## HfSnO<sub>4</sub> (space group I4<sub>1</sub>/amd, #141)
r2SCAN+SOC results
atomic volume: 13 A^3/atom

## SnSrTi<sub>2</sub>O<sub>6</sub> (space group Fm-3m, #225)
r2SCAN results
atomic volume: 12 A^3/atom

## ordered Ta<sub>0.5</sub>Nb<sub>0.5</sub>VO<sub>5</sub> (space group P4, #75)
PET-OMAD-S (machine-learned potential) results
atomic volume: 13 A^3/atom

## In<sub>3</sub>Ga<sub>2</sub>BN<sub>6</sub> (space group P3m1, #156), pressure: 2.5 GPa
PBE results
atomic volume: 13 A^3/atom

## ordered W<sub>0.5</sub>Mo<sub>0.5</sub>O<sub>3</sub> (space group P2<sub>1</sub>, #4)
r2SCAN results
atomic volume: 14 A^3/atom

## Ga<sub>2</sub>SiTe (space group P3m1, #156), (0001)-plane biaxial strain: -1%
r2SCAN+rVV10 results
atomic volume: 25 A^3/atom

## chalcopyrite silver aluminium diselenide, (110)-plane biaxial strain: +3%
PET-MAD-S 1.6 (machine-learned potential) results
atomic volume: 25 A^3/atom
measured: unstrained AgAlSe2 (I-42d): volume = 23.83 Å³/atom (diffraction)

## Pb<sub>3</sub>GeSn<sub>2</sub> (space group Imm2, #44), (010)-plane biaxial strain: +3%
MACE-MPA-0 (machine-learned potential) results
atomic volume: 38 A^3/atom

## AuCu2 (space group I4/mmm)
PET-OMAD-S (machine-learned potential) results
atomic volume: 13 A^3/atom

## O3-sodium cobalt oxide
SevenNet-0 (machine-learned potential) results
atomic volume: 10 A^3/atom

## Mg4CdPdAs4 (space group Pm)
PBEsol results
atomic volume: 20 A^3/atom

## TbAs (space group Fm-3m)
SevenNet-0 (machine-learned potential) results
atomic volume: 25 A^3/atom
measured: volume = 24.73 Å³/atom (diffraction)